SevenNet-0 (machine-learned potential) predicts that a (100)-oriented tetragonal NiPd2RuGe2 surface [P4/nmm, No. 129] (7.3 Å thick film) has a surface energy σ of 1.33 J/m².
DFT (PBE) predicts that a (001)-oriented elemental silicon-III surface (6.7 Å thick hydrogen-passivated film) has a film thickness t between the outermost non-hydrogen atom centers of 4.487 Å and a shortest distance between non-H atoms of 2.319 Å.
DFT (PBE) predicts that a (11-20)-oriented rhombohedral Al4Ti surface [R-3m, No. 166] (8.8 Å thick film) has a surface energy σ of 1.22 J/m².
r2SCAN+D4 predicts that a sheet of β-GaS [P63/mmc] (1 layer) has a calculated minimum direct band gap of 3.173 eV. When bulk GaS (hexagonal layered, P63/mmc) is measured, the smallest direct gap is 3.1 eV.
PET-OMat-S (machine-learned potential) gives rocksalt indium monophosphide a V/N of 21.2 Å3/atom. In experiments on InP (F-43m), the volume is 25.41 Å³/atom (diffraction).
vdW-DF-C09 gives As at the Sb position (As_{Sb}) in cubic AgRbCsSbCl6 [F-43m, No. 216] (1 in every 4 substituted) a substitution energy of 0.50 eV.
DFT (PBE) predicts that a (110)-oriented tetragonal MnNbN surface [I41md, No. 109] (4.5 Å thick film) has a D(E) averaged from about 0.2 eV below to about 0.2 eV above E_F of 0.687 states/eV per atom and a spin polarisation in the vicinity of the Fermi level of -32.74 %.
RPBE predicts that a (100)-oriented monoclinic MoW2Si6 surface [C2/m, No. 12] (11.7 Å thick film) has a workfunction of 4.33 eV.
DFT (PBEsol) gives tetragonal WSiO4 [I41md, No. 109] a V/N of 9.4 Å3/atom.
DFT (PBEsol) gives zincblende hafnium(IV) carbide a V/N of 15.6 Å3/atom.
DFT (PBE) gives the (001) surface of Hg3O2Cl2 [P21/c] (12.8 Å film) (remark: doubtful: the cells may differ in a second way, such as a distortion that only some of them made, so their differences needn't come from the stated change) an average nearest-neighbour interatomic distance of 2.183 Å, a slab thickness between the outermost nuclei of 16.90 Å and a shortest interatomic distance of 1.996 Å.
PBE+D3(BJ) gives a sheet of 4H-PbI2 [P63mc] (1 layer) an average nearest-neighbour interatomic distance of 3.245 Å, a z_max − z_min of the atomic positions of 3.812 Å and an a-axis length of 4.550 Å.
DFT (PBE) gives a (10-10)-oriented trigonal Ti2HfC3 surface [P-3m1, No. 164] (5.5 Å thick film) a surface energy σ of 3.95 J/m².
WC predicts that cubic ZrHO [F-43m, No. 216] (remark: doubtful) has a D(E) averaged from about 0.4 eV below to about 0.4 eV above E_F of 0.696 states/eV per atom.
DFT-LDA predicts that Ge substituting for Al (5-fold site) in BaAl4 [I4/mmm] (under +1.5% of biaxial strain in the (001) plane, 1 in 20) has a D(E) averaged from about 0.4 eV below to about 0.4 eV above E_F of 0.320 states/eV per atom.
PBE+SOC predicts that dyscrasite (Ag3Sb) [Pmm2, No. 25] (remark: doubtful: it includes the strain energy of another functional's geometry) has a formation energy from the elements of 0.13 eV/atom. In experiments on Ag3Sb (Pmm2), the formation enthalpy is -0.5199 kJ/mol (powder, EMF).
DFT (PBE) predicts that a neutral Hf-on-Zr antisite (Hf_{Zr}) in monoclinic hafnium zirconate [P21, No. 4] (24 atoms per supercell) has an average outward breathing displacement of the defect's nearest neighbours of -0.014 Å and a largest atomic shift in the host crystal of 0.017 Å.
DFT (PBE) predicts that a (11-20)-oriented rhombohedral Al2Ga2P3As surface [R3m, No. 160] (7.9 Å thick film) has an average nearest-neighbour interatomic distance of 2.367 Å, a slab thickness between the outermost nuclei of 6.671 Å and a shortest interatomic distance of 2.340 Å.
DFT (PBE) gives a (001)-oriented β-ruthenium tetraphosphide surface (11.6 Å thick film) (remark: doubtful: it includes the strain energy of another functional's geometry) a surface energy σ of 1.45 J/m².
DFT (PBEsol) predicts that hexagonal GaTl2La3Mg3 [P-6, No. 174] (remark: doubtful: it includes the strain energy of another functional's geometry) has a formation energy from the elements of -0.45 eV/atom.
DFT (PBE) predicts that the (100) surface of MnFeGe4 [I422] (5.9 Å film) has a surface energy σ of 1.13 J/m².
DFT (PBEsol) predicts that Be3LaYAs4 [P-6m2] has a second-order elastic constant C33 of 104.6 GPa, a second-order elastic constant C44 of 22.66 GPa and a highest Γ-point phonon frequency of the simulation cell of 668.0 1/cm.
DFT (r2SCAN) predicts that a two-dimensional structure of CdI2-type titanium(IV) telluride (3-layer) has a calculated band gap of 0.00 eV. Experimentally, bulk TiTe2 (P-3m1) has a band gap of 0 eV (metallic, no gap).
DFT (PBEsol) gives a (110)-oriented zincblende tin monocarbide surface [F-43m, No. 216] (8.9 Å thick hydrogen-passivated film) an ionization potential (IP) of 4.50 eV.